Within hybrid DFT (HSE06), orthorhombic ordered Cs₀.₂₅K₀.₇₅Cl (Cmmm) (+3% biaxial strain parallel to (010)) is found to have a maximum first-shell Cl–neighbour separation r_max of 3.478 Å and a strain along the (010) plane normal of -1.002 %.
Within rev-vdW-DF2, MgCuAl (I4mm) is found to have a ΔH_f of -0.10 eV/atom.
tetragonal CuRh₂Pt (I4/mmm) was studied in DFT-PBEsol (remark: doubtful: the average over energy may be far from the value at the Fermi level itself, and can even change the other way), where its density of states within about 0.2 eV of the Fermi energy equals 1.018 states/eV per atom.
Within mBEEF, β-YAl₃ is found to have a volume of 19.3 A^3/atom.
orthorhombic Ti₅W₃ (Cmmm) was studied in hybrid DFT (HSE06), where its density of states within about 0.2 eV of the Fermi energy equals 0.782 states/eV per atom.
orthorhombic LaNi₂PN (Cmcm) was studied in DFT-PBEsol, where its ΔH_f equals -0.95 eV/atom.
triclinic Bi₂Sb₄O₈S (P1̄) was studied in AM05, where its hole effective mass (harmonic mean over directions) equals 0.992 m_0.
Within LAK, tetragonal HfPt₂Au (P4/mmm) (remark: doubtful: it includes the strain energy of another functional's geometry) is found to have a ΔH_f of -0.66 eV/atom.
Within PBEsol+SOC, KMnSe2 (I-4m2) is found to have a density of states within about 0.2 eV of the Fermi energy of 0.400 states/eV per atom, a max. atomic spin moment m_s of 3.666 μB and a maximum absolute m_orb over all atomic sites of 0.036 μB.
tetragonal Rb₂SeCl₄I₂ (I4/mmm) was studied in DFT-PBEsol, where its ε_s equals 12.5.
Within hybrid DFT (HSE06), VZn3 (Pm-3m) is found to have a density of states within about 0.2 eV of the Fermi energy of 0.396 states/eV per atom and a mean carrier speed at the Fermi energy of 4.594 10⁵ m/s.
cooperite (PtS) (-2.4% biaxial strain parallel to (110)) was studied in DFT (r2SCAN), where its strain-induced change in total energy equals 10.31 meV per atom and its mean in-plane stress σ_∥ (positive = tensile) equals -3.659 GPa.
Within rev-vdW-DF2, hexagonal AsTeBr (P6₃mc) (lattice fixed to that of AsSeBr) is found to have a mean NN distance of 2.789 Å and a ⟨d⟩ from the Te site to its 3 NNs of 2.743 Å.
AlBNP (Pmc21) (+3% biaxial strain in the (001) plane, other dimensions held) was studied in DFT-PBEsol, where its strain-induced change in total energy equals 23.37 meV per atom and its mean in-plane stress σ_∥ (positive = tensile) equals 10.06 GPa.
Sc2HfCu (P4/mmm) was studied in hybrid DFT (HSE06), where its ΔH_f equals -0.09 eV/atom.
Within HISS, monoclinic Ba₄Ag₂AsP (P2/m) is found to have a volume of 40.5 A^3/atom.
TiNbRu6 (P4/mmm) was studied in vdW-DF-C09, where its calculated VBM–CBM gap equals 0.00 eV.
La2S3 (R-3) was studied in WC, where its volume equals 30.9 A^3/atom. Experiment gives La2S3 (Pnma) a volume of 25.78 Å³/atom (diffraction).
monoclinic MgZnHg₄Se₄Te₂ (Cm) was studied in sX-LDA (remark: doubtful: it includes the strain energy of another functional's geometry), where its mixing enthalpy with respect to P31m MgZn₅Se₄Te₂ and P31m MgHg₅Se₄Te₂ equals -3.099 meV per atom.
Within DFT (r2SCAN), rhombohedral ScAlCO (R3̄m) is found to have a calculated VBM–CBM gap of 0.62 eV.
hexagonal YHfPt₄Si₂ (P6̄m2) was studied in DFT (r2SCAN), where its density of states within about 0.2 eV of the Fermi energy equals 0.177 states/eV per atom.
Within AM05, orthorhombic Al₂TaNbO₈ (Immm) (remark: doubtful: it includes the strain energy of another functional's geometry) is found to have a mixing enthalpy with respect to Cmmm AlNbO₄ and Cmmm AlTaO₄ of 0.224 meV per atom.
trigonal Pd₃In₂ (P3̄m1) was studied in HSE12, where its calculated VBM–CBM gap equals 0.00 eV.
Within SevenNet-l3i5 (machine-learned potential), LaCuGa (C2/m) (remark: without LO-TO splitting) is found to have a highest phonon wavenumber at q = 0 (without LO–TO splitting) of 174 cm-1.
Within DFT (r2SCAN), cubic ordered Mg₀.₂₅Zn₁.₇₅Ge (P4̄3m) is found to have a density of states within about 0.4 eV of the Fermi energy of 0.174 states/eV per atom and a Γ-point frequency of the computational cell's topmost phonon branch of 279.1 cm-1.
orthorhombic GaAl₂BAs₄ (Pmm2) was studied in DFT-PBEsol, where its average electron effective mass equals 0.21 m_0.
tetragonal Pd₂HfGe₂ (I4/mmm) was studied in DFT-PBEsol (remark: doubtful: the cell is unstable against strain in DFT), where its elastic stiffness c11 equals 68.28 GPa, its elastic stiffness c12 equals 246.1 GPa, its elastic stiffness c13 equals 145.8 GPa, its elastic stiffness c33 equals 236.6 GPa and its elastic stiffness c44 equals 27.28 GPa.
Within DFT-PBEsol, YAgOSe (P4/nmm) is found to have a θ_D from elastic constants of 307.4 K.
Within DFT-PBEsol, Ti2WC2Si (P-6m2) is found to have a density of states within about 0.4 eV of the Fermi energy of 0.400 states/eV per atom, a polycrystalline shear modulus in the Voigt-Reuss-Hill approximation of 141.8 GPa, a Young's modulus (Voigt–Reuss–Hill average) of 352.7 GPa, an elastic stiffness c11 of 388.9 GPa, an elastic stiffness c12 of 112.0 GPa and an elastic stiffness c13 of 173.6 GPa.
orthorhombic ordered Si₀.₅Sn₀.₅ (Iba2) was studied in DFT (r2SCAN), where its lowest zone-center optical phonon frequency (negative if imaginary) equals 72.19 cm-1.
triclinic BeZnGe₂Sb₃P (P1) (lattice fixed to that of BeZnSi₂Sb₃P) was studied in DFT (LDA) (remark: doubtful: the gap is so narrow that the bands may be crossed or inverted), where its calculated minimum direct energy gap equals 0.457 eV.
Within DFT (r2SCAN), orthorhombic Ca₂SnSe₂S₂ (Pbam) is found to have a Γ-point frequency of the computational cell's topmost phonon branch of 299.3 cm-1 and a mixing enthalpy with respect to Pbam Ca₂SnS₄ and Pbam Ca₂SnSe₄ of -25.36 meV per atom.